At the r2SCAN level, Cu9Nb8O24 [C2/m, no. 12] shows a density of 5.04 g/cm³, an energy above competing phases of 56 meV/atom, a cohesive energy of 5.84 eV/atom and a states at Fermi level of 0.18 per eV per atom. At the r2SCAN level, Hf2Nb4Ge6Sb5Te [P4/nmm, no. 129] shows a density of 8.69 g/cm³, an energy above competing phases of 2 meV/atom, a cohesive energy of 4.72 eV/atom and a states at Fermi level of 0.20 per eV per atom. At the HSE06+D3 level, CuGaGe2P4 [I-42m, no. 121] shows a calculated band gap of 0.83 eV. According to r2SCAN, Al2AsP [P3m1, no. 156] has a magnetic moment of 0.00 μB per atom. According to r2SCAN, interstitial H in Nb6BiTe [P4mm] has a change of the cell's net moment with one H atom added of 0.00 μB. According to r2SCAN, Fe2TiSi [Fm-3m, no. 225] has a density of 6.93 g/cm³, an energy above competing phases of -37 meV/atom and a cohesive energy of 5.20 eV/atom. According to r2SCAN+rVV10, CuSO3F [Pbca, no. 61] has a hole self-trapping energy of 0.63 eV and a depth of the self-trapped hole's level of 1.23 eV. At the PBEsol level, Co16CP15 [Cm, no. 8] shows a bulk modulus of 219 GPa. At the r2SCAN level, GaTi36O18 [P3m1, no. 156] shows a density of 5.17 g/cm³, an energy above competing phases of 23 meV/atom, a cohesive energy of 5.99 eV/atom and a states at Fermi level of 0.32 per eV per atom. At the r2SCAN level, the (001) facet of Li3Ti3Ta5Co8Si8 [Amm2, no. 38] (without spin polarization) (remark: may be polar) shows a surface energy of 2.46 J/m². According to a learned potential, on a structure that the potential relaxed and DFT didn't, Ir2ZnB2 [I4/mmm, no. 139] has a volume by a learned potential, on a structure that it relaxed and DFT didn't of 10.93 Å³ per atom, a formation energy by a learned potential, on a structure that it relaxed and DFT didn't of -0.226 eV per atom and an energy above rivals by a learned potential, on a structure that it relaxed and DFT didn't of 86 meV per atom. In experiments on it, the volume is 11.08 Å³/atom (diffraction). According to r2SCAN, the (0001) facet of Hf5Si3 [P63/mcm, no. 193] has a surface energy of 2.05 J/m². According to r2SCAN, Na3PbNb4O12 [Im-3, no. 204] has a magnetic moment of 0.00 μB per atom. According to r2SCAN+rVV10, KSn30TcSe32 [P1, no. 1] has a formation energy of -0.47 eV per atom. At the r2SCAN level, MgZr4N5 [I4/m, no. 87] shows a density of 6.49 g/cm³, an energy above competing phases of 13 meV/atom, a cohesive energy of 6.67 eV/atom and a states at Fermi level of 0.21 per eV per atom. At the r2SCAN level, alpha-LiSiON shows a volume of 9.8 Å³ per atom.